First-principles data

At the r2SCAN level, BaSbO3 (No. 12) shows a cell volume per atom of 15.2 A^3/atom.

At the PET-OMAD-S (machine-learned potential) level, MnP-type zirconium monotelluride (No. 62) shows a cell volume per atom of 23.8 A^3/atom. In experiments on it, the volume is 24.20 Å³/atom (293 K, diffraction).

At the PBEsol level, ordered Ba0.5Ca0.5Ag2 (No. 51) ((2+2) SL) shows a cell volume per atom of 25.2 A^3/atom.

According to r2SCAN, Heusler TiFe2Al has a cell volume per atom of 12.1 A^3/atom.